First-principles data

LiRhIn2 [Fm-3m], (111) surface | r²SCAN | work function: 3.59 eV
Sr2CuO2Br [R-3m] | r2SCAN+rVV10 | density: 4.43 g/cm³ | cohesive energy: 4.83 eV/atom
Li2RhPb [F-43m], (210) surface | r2SCAN+rVV10 | surface energy: 1.16 J/m2
Lu8Na7PdS16 [R3m] | GGA-PBEsol | bulk modulus: 45 GPa
LiSn3 [I4/mmm], (101) slab | r2SCAN+rVV10 (remark: perhaps lowered by a distortion) | surface energy: 0.46 J/m2
D022-Al3Sc, (101) slab | r2SCAN+rVV10 | surface energy: 1.53 J/m2
OS15Zn16 [I-43m], (100) slab | r²SCAN | surface energy: 1.01 J/m2
BaAlSiH [P3m1] | HSE06 | calculated band gap: 1.19 eV
B3Os2 [P63/mmc] | r2SCAN+rVV10 | volume: 9.5 Å³/atom
Ga27SbAs26 [F-43m] | r²SCAN | bulk modulus: 71 GPa
CdZn3Se4 [P-43m], K on Cd's site | r2SCAN, against HSE06's band edges | defect's acceptor level, above the valence-band top: 0.71 eV | defect's deepest level, from the nearer band edge: 0.71 eV
SnTeY2 [P4/mmm], (110) slab | r2SCAN+rVV10 | work function: 3.87 eV
SrIr2Si2 [I4/mmm] | r2SCAN+rVV10 | volume: 17.6 Å³/atom
Cu26Pt [Fm-3m] | r²SCAN | bulk modulus: 167 GPa
AgMg26O27 [I4/mmm] | HSE06 | calculated band gap: 1.74 eV
L21 Au2InSc, (211) slab | GGA-PBEsol | surface energy: 1.23 J/m2
BaGaHSi [P3m1] | r2SCAN+rVV10 | volume: 20.5 Å³/atom [experiment: volume 21.11 Å³/atom (diffraction)]
ZB InP | an optimally tuned hybrid (PBE-based, with a spin-orbit correction) | calculated excess of the least direct gap over the band gap, by the optimally tuned hybrid: 0.00 eV
CrMg26O27 [I4/mmm], (110) slab | r²SCAN (remark: may be polar) | surface energy: 1.02 J/m2
AlOSc3 [Pm-3m], (211) slab | r2SCAN+rVV10 | surface energy: 1.73 J/m2
CeGa2Mg2 [P4/mmm] | r²SCAN | density: 4.87 g/cm³ | energy above competing phases: 30 meV/atom | cohesive energy: 3.06 eV/atom | states at Fermi level: 0.50 per eV per atom
AgClO2Sr2 [R-3m] | r2SCAN+rVV10 | volume: 21.8 Å³/atom
ScAuSi [P-6m2] | r²SCAN | surface energy of the lowest termination of the easiest face: 0.85 J/m² | work function of the lowest termination of the easiest face: 4.67 eV
Ba2BrCuO2 [R-3m], (10-14) slab | r2SCAN+rVV10 | ionization potential: 3.60 eV